Crystal & Symmetry & System & Functional & Remark & Result & experiment \\
\hline
InBN2 & P-4m2 & +1.5% biaxial strain in the (110) plane & r2SCAN meta-GGA & - & mean atomic volume 10.2 Å^3/atom & - \\
gold oxide (Au4O3) & I41/amd & - & r2SCAN meta-GGA & without LO-TO splitting & highest phonon wavenumber at q = 0 (without LO–TO splitting) 560 cm-1 & - \\
L12 Pt3Cr & - & - & PET-OMat-S (machine-learned potential) & - & minimum optical phonon frequency ω_min at the Γ point (imaginary modes negative) 111.3 cm-1 & - \\
Cu2Ga2STe3 & C2 & -1% biaxial strain in the (001) plane & r2SCAN+SOC & - & E(ε) − E(0) 1.569 meV per atom; mean biaxial stress (tension positive) -1.017 GPa & - \\
tin silicide (SnSi3) & Cm & - & HSE06 hybrid DFT & - & length of lattice vector a 13.37 angstrom; unit-cell edge length b 4.035 angstrom; lattice constant c 7.015 angstrom; calculated density 3.616 g/cm3; ⟨dNN⟩ 2.413 angstrom; lattice angle β of the conventional cell 99.84 deg & - \\
BaMg2N2 & P-3m1 & - & r2SCAN meta-GGA & - & mean atomic volume 15.7 Å^3/atom & - \\
ReMnSrBa2O8 & R3m & - & PET-OMat-S (machine-learned potential) & doubtful: the cell and its end members may not have kept one structure & energy of mixing ΔE_mix (reference states: Ba2SrMn2O8 and Ba2SrRe2O8, both in space group R-3m) -55.07 meV per atom & - \\
strontium hafnium fluoride (SrHfF6) & R-3m & - & HSE06 hybrid DFT & - & calculated band-gap energy 9.03 eV & - \\
CaB2ZrO6 & R-3c & - & DFT (PBEsol) & - & mean atomic volume 11.3 Å^3/atom & - \\
Y2PdAg & Fm-3m & - & DFT (PBEsol) & - & E_f -0.59 eV/atom & - \\
scandium copper aluminum germanide (Sc3CuAl3Ge2) & P-62m & - & r2SCAN meta-GGA & - & mean atomic volume 17.2 Å^3/atom & - \\
Cs2PbSeSO8 & R3m & - & DFT (PBEsol) & doubtful: the cell and its end members may not have kept one structure & energy of mixing ΔE_mix (reference states: Cs2PbSe2O8 and Cs2PbS2O8, both in space group R-3m) 2.937 meV per atom & - \\
Ba-La-Zn-In compound BaLaZn2In2 & P-3m1 & - & BLYP & - & E_f -0.46 eV/atom & - \\
barium magnesium oxide (BaMg2O3) & Immm & at 8 GPa & QSGW & - & calculated band-gap energy 6.35 eV & - \\
iridium gallium germanide (Ir4Ga3Ge) & P4/mmm & - & HSE06 hybrid DFT & - & calculated band-gap energy 0.00 eV & - \\
ruthenium bromide (RuBr3) & C2/m & - & r2SCAN+rVV10 & - & largest atomic spin magnetic moment 0.790 μB & RuBr3 (BiI3-type honeycomb, R-3): ordered moment = 0.74 μB (for Ru, 3 K, neutron powder diffraction) \\
B2 YZn & Pm-3m & - & DFT-LDA & - & elastic stiffness coefficient c44 48.11 GPa; Voigt-Reuss-Hill Poisson ratio ν_VRH 0.290; polycrystalline longitudinal elastic wave velocity vl 4.423 km s⁻¹; vt (polycrystal) 2.405 km s⁻¹; Debye temperature from elastic constants 289.9 K & C44 = 47.3 GPa (single crystal, single-crystal measurement), Debye temperature = 307 K (from the elastic constants, on a single crystal) \\
Ag2Au3Sn & P1 & - & MACE-MPA-0 (machine-learned potential) & - & vt (polycrystal) 1.094 km s⁻¹; Debye temperature from elastic constants 138.5 K & - \\
ilmenite SnCdO3 & R-3 & -0.75% uniaxial strain along [11-20] & DFT-LDA & - & mean atomic volume 12.8 Å^3/atom & - \\
Zr-Hf-Ga compound ZrHfGa6 & P4/mmm & - & PET-OMat-S (machine-learned potential) & - & B0 91 GPa & - \\
CsBrF2 & R-3m & -1.5% biaxial strain in the (0001) plane & r2SCAN meta-GGA & - & minimum optical phonon frequency ω_min at the Γ point (imaginary modes negative) 74.66 cm-1; one-third of the trace of the high-frequency dielectric tensor 2.624; long-wavelength index of refraction (isotropic average) 1.620; birefringence Δn (ne − no) 0.223 & - \\
CuAgAl2C2O2Cl8 & P1 & +0.75% uniaxial strain along [010] & rVV10 & without LO-TO splitting & highest phonon wavenumber at q = 0 (without LO–TO splitting) 2111 cm-1 & - \\
V-Fe compound V3Fe & Pm-3n & -0.75% biaxial strain in the (001) plane & DFT (PBEsol) & without LO-TO splitting & highest phonon wavenumber at q = 0 (without LO–TO splitting) 374 cm-1 & - \\
ZnMg5S2Te4 & P3m1 & - & HSE06 hybrid DFT & - & mean atomic volume 29.1 Å^3/atom & - \\
AgCuTlInSe4 & I-4 & - & WC & doubtful: it includes the strain energy of another functional's geometry & E_f -0.27 eV/atom & - \\
Nb-Ru-Mo compound NbRuMo4 & P3m1 & - & PET-MAD-S 1.6 (machine-learned potential) & - & E_f -0.04 eV/atom & - \\
magnesium copper fluoride (MgCuF4) & P21/c & - & r2SCAN meta-GGA & - & mean atomic volume 11.1 Å^3/atom & - \\
Y-Sc-Hf compound YScHf & I4mm & - & r2SCAN meta-GGA & doubtful & resistivity ρ at 300 K 144.7 μΩ cm & - \\
B19 IrMo & - & +1% biaxial strain in the (001) plane & DFT (PBEsol) & - & mean atomic volume 14.7 Å^3/atom & unstrained IrMo (Pmma): volume = 14.64 Å³/atom (diffraction) \\
hafnium cobalt vanadium germanide (HfCoV2Ge2) & I4mm & - & HSE06 hybrid DFT & - & calculated band-gap energy 0.00 eV & - \\
Mg-Sc-Ru compound MgSc3Ru2 & P4/mmm & - & r2SCAN meta-GGA & - & E_f -0.51 eV/atom & - \\
Pt2AsTe & P-6m2 & - & MACE-MPA-0 (machine-learned potential) & - & mean atomic volume 20.4 Å^3/atom & - \\